First-principles data

When Zr4GeSb7 (Pm) (+1.6% biaxial strain in the (001) plane, other dimensions held) is calculated with LDA, the density of states within about 0.4 eV of the Fermi level is 0.327 states/eV per atom.

We ran PET-OMAD-S (machine-learned potential) on magnesium zinc tin oxide (MgZnSn2O6) (Pm) (+1.5% uniaxial strain along [010]) and found that its volume is 11.8 Å³/atom.

We ran PBE on chromium titanium hafnium nitride (CrTi2HfN4) (Pmmm) (-2% biaxial strain in the (001) plane) and found that its density of states within about 0.2 eV of the Fermi level is 0.374 states/eV per atom, its spin polarisation near the Fermi level is -4.56 % and its largest spin moment on one atom is 1.878 μB.

Experiment gives unstrained TiO2 (anatase, I41/amd) a highest zone-centre phonon of 639 cm⁻¹ (powder, Raman). We ran LDA on anatase TiO2 (+2% uniaxial strain along [001], other dimensions held) (remark: without LO-TO splitting) and found that its top optical phonon is 634 cm-1.